## Bi2RuFeO6 (space group R3), (0001) biaxial strain, ε = +3%
r2SCAN results
DOS near EF (about ±0.2 eV): 0.589 states/eV per atom
spin polarization ratio near the Fermi energy: 1.30 %
largest local spin magnetic moment μ_spin: 3.927 μB

## ordered Sn0.25Si0.25Ge0.5 (space group P6_3mc), (0001) biaxial strain, ε = +0.8%
PBEsol results
DOS near EF (about ±0.2 eV): 0.042 states/eV per atom
E_strained − E_unstrained: 1.343 meV per atom
mean in-plane stress σ∥ (positive = tensile): 1.155 GPa

## IrCo (space group R-3m)
vdW-DF2 results
remark: not the ground state
DOS near EF (about ±0.2 eV): 1.399 states/eV per atom
average Fermi velocity: 3.981 10⁵ m/s
spin polarization ratio near the Fermi energy: -14.45 %
largest local spin magnetic moment μ_spin: 1.497 μB

## ordered Sn1.5Ge0.5C (space group P3m1)
LDA results
DOS near EF (about ±0.2 eV): 0.157 states/eV per atom

## InSnTe2 (space group P4/mmm), +0.5% biaxial strain in the (001) plane
r2SCAN results
DOS near EF (about ±0.2 eV): 0.387 states/eV per atom
average Fermi velocity: 6.428 10⁵ m/s
E_strained − E_unstrained: 0.368 meV per atom
mean in-plane stress σ∥ (positive = tensile): 0.513 GPa

## MgTaO3 (space group Pm-3m)
PBEsol results
DOS near EF (about ±0.2 eV): 0.295 states/eV per atom

## MnVAs2 (space group P-3m1)
WC results
DOS near EF (about ±0.2 eV): 0.795 states/eV per atom
average Fermi velocity: 2.650 10⁵ m/s
spin polarization ratio near the Fermi energy: -18.22 %
largest local spin magnetic moment μ_spin: 2.388 μB

## Zr3CN (space group R3c), (10-10) biaxial strain, ε = +1%
PBEsol results
DOS near EF (about ±0.2 eV): 0.771 states/eV per atom

## ordered Sn0.75Si0.25 (space group P-6m2)
vdW-DF-cx results
DOS near EF (about ±0.2 eV): 0.146 states/eV per atom

## 4H-Ag
PW91 results
DOS near EF (about ±0.2 eV): 0.278 states/eV per atom
average Fermi velocity: 13.65 10⁵ m/s

## SrAu2 (space group P6/mmm), (0001) biaxial strain, ε = -0.5%
r2SCAN results
DOS near EF (about ±0.2 eV): 0.306 states/eV per atom
average Fermi velocity: 8.415 10⁵ m/s
E_strained − E_unstrained: 0.667 meV per atom
mean in-plane stress σ∥ (positive = tensile): -0.837 GPa

## MnCoNiSi (space group F-43m)
rVV10 results
DOS near EF (about ±0.2 eV): 0.959 states/eV per atom
average Fermi velocity: 2.802 10⁵ m/s
spin polarization ratio near the Fermi energy: -46.70 %
largest local spin magnetic moment μ_spin: 3.125 μB

## InTiO3 (space group Pm-3m)
revPBE results
DOS near EF (about ±0.2 eV): 0.282 states/eV per atom

## LiAc4HgGe2 (space group R-3m), under uniaxial strain of +3% in the [0001] direction
SCAN results
DOS near EF (about ±0.2 eV): 0.859 states/eV per atom

## Pt2CuAl5 (space group Pm)
PBE results
DOS near EF (about ±0.2 eV): 0.282 states/eV per atom

## HgI (space group Fm-3m)
r²SCAN+D3(BJ) results
DOS near EF (about ±0.2 eV): 0.586 states/eV per atom
average Fermi velocity: 6.799 10⁵ m/s
energy relative to the I4/mmm phase: 200.9 meV per atom

## Cr3Se4 (space group C2/m)
r2SCAN results
DOS near EF (about ±0.2 eV): 0.243 states/eV per atom
spin polarization ratio near the Fermi energy: 98.14 %
largest local spin magnetic moment μ_spin: 3.497 μB
expt.: ordered moment 3 μB (for Cr, 4.2 K, Cr II site)

## Co2Pd (space group P-6m2)
PBEsol results
DOS near EF (about ±0.2 eV): 0.985 states/eV per atom
spin polarization ratio near the Fermi energy: -69.93 %
largest local spin magnetic moment μ_spin: 1.891 μB

## VSn2S6 (space group P-3m1), external pressure of 3 GPa
rev-vdW-DF2 results
DOS near EF (about ±0.2 eV): 0.300 states/eV per atom
spin polarization ratio near the Fermi energy: 78.19 %
largest local spin magnetic moment μ_spin: 1.158 μB

## SrGa2 (space group P6/mmm)
r2SCAN results
DOS near EF (about ±0.2 eV): 0.395 states/eV per atom
average Fermi velocity: 5.699 10⁵ m/s

## AlB2-type LuB2
PBEsol results
DOS near EF (about ±0.2 eV): 0.290 states/eV per atom
average Fermi velocity: 6.879 10⁵ m/s

## RuNi3N (space group C2/m)
r²SCAN+rVV10 results
DOS near EF (about ±0.2 eV): 0.718 states/eV per atom

## Sn2S2SeTe (space group P3m1), -2% biaxial strain in the (0001) plane
PBE+D3(BJ) results
DOS near EF (about ±0.2 eV): 0.262 states/eV per atom
E_strained − E_unstrained: 7.420 meV per atom
mean in-plane stress σ∥ (positive = tensile): -2.431 GPa

## beta-MnO2
PBEsol results
DOS near EF (about ±0.2 eV): 0.229 states/eV per atom
largest local spin magnetic moment μ_spin: 2.425 μB
expt.: ordered moment 2.34 μB (for Mn)